Simulation summary

- TiW17Se36 (space group P-6m2): r2SCAN+rVV10 bulk modulus B0 53 GPa
- Hf2Nb2C3 (space group R-3m), (10-17) surface, slab: large: RPBE adsorption energy of atomic oxygen at the GGA-RPBE level -2.55 eV
- Ni7Ga3 (space group C2/m), (100) surface: r2SCAN surface energy γ 1.85 J m-2
- silver tetrathioarsenate (space group Pmn2_1): HSE06 calculated Eg (direct) 1.73 eV
- ScVO4 (space group Cmcm), (010) surface: r2SCAN+U surface energy γ 0.79 J m-2
- AgCu15Mo8O32 (space group C2): r2SCANh average volume per atom 13.8 Å3/atom
- NaInTe2 (space group Ibam), no spin: r2SCAN E_form -0.75 eV per atom
- SrZn2O3 (space group Pmn2_1): r2SCAN shear elastic modulus 39 GPa, Young's modulus of elasticity 105 GPa
- Cu2ZnSiSeS3 (space group Cm), (111) surface: r2SCAN surface energy γ 0.55 J m-2
- scandium tellurate (space group P4_2/mnm): HSE06 calculated Eg (direct) 4.35 eV, calculated E_gap with SO coupling 4.35 eV
- Zr2CuSb3 (space group P-4m2): PBEsol E_form -0.52 eV per atom
- KEr2CuSe4 (space group Cmcm): HSE06 (remark: 4f levels left out) calculated Eg (direct) 1.98 eV, calculated E_gap with SO coupling 1.71 eV
- Y3TaO7 (space group C222_1), no spin: r2SCAN average volume per atom 13.3 Å3/atom; vs measured: Y3TaO7 (C2221): volume 13.17 Å³/atom (diffraction)
- Pb8Sn7TaTe16 (space group Cm), (021) surface: r2SCAN+rVV10 surface energy γ 0.34 J m-2
- Zr2Ti3Ge5O15 (space group Pmm2): r2SCAN E_form -2.34 eV per atom
- Ta2Ni7 (space group C2/m): r2SCAN bulk modulus B0 250 GPa
- Ba2YBiO6 (space group R-3), (11-20) surface: the study of adsorption in HSE06 (starting from r2SCAN's structures) HSE06 adsorption energy of H -2.10 eV
- Ta3GaB (space group Cmcm): r2SCAN E_form -0.48 eV per atom
- Mg5SeS4 (space group I4/mmm): r2SCANh magnetization M 0.00 Bohr magnetons per atom
- TiSn2O4 (space group P4_2/mbc): HSEsol magnetization M 0.00 Bohr magnetons per atom
- PdSO3 (space group P21/m): HSE06 calculated Eg (direct) 2.71 eV
- TiAg3 (space group P4/nmm), (104) surface: PBEsol E_vac − EF 4.47 eV
- AgAlGeTe4 (space group I-4), neutral Te vacancy, Te-rich: r2SCAN defect formation energy 1.84 eV
- RuAsTe (space group P2_1/c): r2SCAN high-frequency dielectric constant ε∞ (r2SCAN) 18.05